According to HSE, Cs3Hg2Br5Cl2 (I4/mmm) has a theoretical band gap of 0.69 eV. According to HSE, CsCuCl2 (R-3m) has a theoretical band gap of 4.87 eV. According to r²SCAN, Y6RuRh5 (Cmmm) has a theoretical band gap of 0.00 eV. According to HSE, Cs2Rb2P2O7 (C2/m) has a theoretical band gap of 6.32 eV. At the HSE level, NaCa2ReO6 (P21/c) shows a theoretical band gap of 3.62 eV. At the HSE level, NaBiSn2Br8 (P2/m) shows a theoretical band gap of 2.46 eV. At the HSE level, CsNa(NO3)2 (C2/c) shows a theoretical band gap of 5.38 eV. According to r²SCAN, BiMoO4F (P21/c) has a theoretical band gap of 3.33 eV. At the r²SCAN level, MgRuB (Cmcm) shows a theoretical band gap of 0.00 eV. At the r²SCAN level, Yb2RuB6 (Pbam) shows a theoretical band gap of 0.00 eV. According to r2SCAN+U, K6MnF8 (Fm-3m) has a theoretical band gap of 3.53 eV. At the HSE level, Li4Nb3V3Sb2O16 (Cm) shows a theoretical band gap of 1.70 eV. According to HSE, Rb2AgRhF6 (Fm-3m) has a theoretical band gap of 3.80 eV. According to HSE, NaAg2ICl8 (P2/m) has a theoretical band gap of 1.55 eV. According to r2SCAN+rVV10, K3TaBr8 (P63mc) has a theoretical band gap of 1.41 eV. At the r²SCAN level, CaIrPdGe2 (I-4m2) shows a theoretical band gap of 0.00 eV. At the HSE level, CaLa2FeO6 (P-1) shows a theoretical band gap of 3.25 eV. At the HSE level, Pr2NiO4 (P42/ncm) (remark: 4f levels left out) shows a theoretical band gap of 3.31 eV. According to HSE, LaHBrF (R-3m) has a theoretical band gap of 5.20 eV. At the r²SCAN level, LaMnInS3 (Pnma) shows a theoretical band gap of 1.55 eV. At the r²SCAN level, SrGe5 (Imma) shows a theoretical band gap of 0.00 eV. According to HSE, Rb4NaHg3F12 (Im-3m) has a theoretical band gap of 0.00 eV. According to HSE, C12H32Er2O22 (P-1) (remark: 4f levels left out) has a theoretical band gap of 6.98 eV. At the HSE level, Rb2CdPd3F12 (C2/m) shows a theoretical band gap of 0.00 eV. At the r²SCAN level, Li4MgPt2In (P-4m2) shows a theoretical band gap of 0.00 eV. Experimentally, Ru2TiSi (Fm-3m) has a band gap of 0.24 eV (polycrystal). At the HSE level, Ru2TiSi (P4/mmm) shows a theoretical band gap of 0.00 eV. According to HSE, TlCa2TaO6 (R3) has a theoretical band gap of 3.97 eV. At the r²SCAN level, Rh2ZnSn (Fm-3m) shows a theoretical band gap of 0.00 eV. At the r²SCAN level, Ba2Pt4Sn3As (P-4m2) shows a theoretical band gap of 0.00 eV. In experiments on BeTe (zinc blende, F-43m), the band gap is 2.8 eV (300 K, indirect, optical reflection). According to HSE, wurtzite beryllium telluride has a theoretical band gap of 2.92 eV. At the r²SCAN level, Ti4SnC2Te (P-6m2) shows a theoretical band gap of 0.00 eV. At the HSE level, NaLi2CrF6 (R3) shows a theoretical band gap of 6.02 eV.